Computed values

- β-MoGe₂, uniaxially strained by +1.6% along [110]: r²SCAN volume 15 Å³ per atom; vs observed: unstrained MoGe2 (Pnma): volume 15.65 Å³/atom (diffraction)
- tetragonal YWO₄ (I4₁/a, #88): GGA-PBEsol (remark: doubtful: the average over energy may be far from the value at the Fermi level itself, and can even change the other way) electronic density of states near the Fermi level (within about 0.4 eV) 0.596 states/eV per atom
- trigonal KIrTe₂ (P3̄m1, #164): SevenNet-0 (machine-learned potential) stiffness matrix element C44 12.60 GPa, polycrystalline Poisson's ratio ν (Hill average) 0.355, longitudinal wave velocity of the polycrystalline aggregate 2.941 km s⁻¹, aggregate shear-wave velocity VS 1.395 km s⁻¹, θD from the mean sound velocity 151.5 K
- tetragonal V₃Ta₅ (P4/mmm, #123), (001)-plane biaxial strain: +1%: OFR2 electronic density of states near the Fermi level (within about 0.2 eV) 1.659 states/eV per atom
- rhombohedral YTlB₂O₆ (R3̄, #148): MACE-MPA-0+D3(BJ) (machine-learned potential) volume 12 Å³ per atom
- orthorhombic C₄H₅NO₃ (P2₁2₁2₁, #19), at a pressure of 4 GPa: HSE06+D3 calculated direct gap Eg,dir 5.675 eV
- tetragonal Mn₆C₂O (P4₂/mnm, #136): GGA-PBEsol volume 10 Å³ per atom
- trigonal Rb₂LiMnH₆ (P3̄m1, #164): r²SCAN+rVV10 magnetic moment 0.2 μB/atom
- rhombohedral Ba₄HgPb₂ (R3̄m, #166): SevenNet-l3i5 (machine-learned potential) ΔEf -0.6 eV per atom
- orthorhombic Ga₂Al₄AsSb₅ (Pmm2, #25): B3PW91 calculated direct gap Eg,dir 1.669 eV
- MgCu2SiSe4 (Pmn21): BEEF-vdW calculated direct gap Eg,dir 1.048 eV
- orthorhombic FeGaSi₂ (Cmcm, #63): r²SCAN crystal density 5.784 g/cm^3, mean nearest-neighbour (NN) spacing 2.361 angstrom, unit-cell edge length a 3.481 angstrom, unit-cell edge length b 8.336 angstrom, c-axis lattice parameter 7.192 angstrom, ⟨d⟩ from the Ga site to its 13 NNs 2.760 angstrom
- W6CoPtNi4 (Amm2), -1.5% biaxial strain in the (100) plane: OFR2 volume 13 Å³ per atom
- trigonal ordered Cs₀.₅K₀.₅GeSb (P3m1, #156), cell parameters taken from CsKGe₂As₂: SCAN0 strong-absorption onset (α = 10 μm⁻¹) 2.883 eV, reflectance R at λ = 589 nm 28.84 %, refractive index at 589 nm 3.320, extinction coefficient at 589 nm 0.002, refractive index at 193 nm 1.699, extinction coefficient at 193 nm 2.542
- orthorhombic N (Immm, #71): r²SCAN+D3(BJ) volume 20 Å³ per atom
- monoclinic ordered Mg₀.₂₅Zn₀.₇₅HfN₂ (C2, #5): HSE calculated bandgap energy 3.3 eV
- monoclinic ordered In₀.₆Al₀.₄P₀.₂Sb₀.₈ (C2, #5), (001)-plane biaxial strain: +1.5%: GW (G0W0 from r²SCAN) calculated bandgap energy 1.0 eV
- orthorhombic Cs₂SeS₂ (Cmc2₁, #36), uniaxially strained by -2% along [001]: M06-2X calculated direct gap Eg,dir 4.457 eV
- trigonal Ga₆NP₄As (P3m1, #156): HSE (remark: doubtful: the gap is so narrow that the bands may be inverted) direction-averaged hole mass mh (harmonic mean) 0.187 m₀
- ordered SnSe₀.₅Te₀.₅, two-dimensional (2D) nanosheet, in-plane εxx = εyy = +1%: r²SCAN electron affinity χ 3.3 eV
- tetragonal CS₂ (P4₂/mnm, #136), at a pressure of 4.5 GPa: r²SCAN+D3(BJ) calculated bandgap energy 2.1 eV
- tetragonal NaAlSiSe₄ (I4̄, #82): vdW-DF2 direction-averaged hole mass mh (harmonic mean) 1.559 m₀
- ZrTe5 (Cmcm): PET-MAD-S 1.6+D3(BJ) (machine-learned potential) volume 33 Å³ per atom
- tetragonal Pd₃Ge (I4/mcm, #140), at a pressure of 9 GPa: MS-B86bl calculated bandgap energy 0.0 eV
- rhombohedral ordered Mg₁.₅Zn₀.₅VO₄ (R3̄m, #166): TASK magnetic moment 0.1 μB/atom
- orthorhombic Ba₄CuAuSi₆ (Fmm2, #42): r²SCAN θD from the mean sound velocity 320.9 K
- trigonal GaSnO₃ (P3̄1m, #162): r²SCAN bulk modulus K 109 GPa
- tetragonal YSc₂InAs (P4/mmm, #123): SevenNet-0 (machine-learned potential) volume 28 Å³ per atom
- orthorhombic CrHfTaC₃ (Imm2, #44): GGA-PBEsol electronic density of states near the Fermi level (within about 0.2 eV) 0.471 states/eV per atom, spin polarisation in the vicinity of the Fermi level 39.41 %, maximum spin magnetic moment on a single atom 1.914 Bohr magnetons
- monoclinic ordered Ba₀.₂₅Ca₀.₇₅GeO₃ (Pm, #6): GGA-PBEsol unit-cell edge length a 5.360 angstrom, unit-cell edge length b 7.549 angstrom, c-axis lattice parameter 5.363 angstrom, crystal density 5.663 g/cm^3, mean nearest-neighbour (NN) spacing 2.007 angstrom, cell angle beta (conventional cell) 90.25 deg
- trigonal NbMoSe₄ (P3̄m1, #164): LDA electronic density of states near the Fermi level (within about 0.4 eV) 0.402 states/eV per atom
- Li2TeF6 (P-31m), P-31m order with 67% unlike pairs: r²SCAN volume 11 Å³ per atom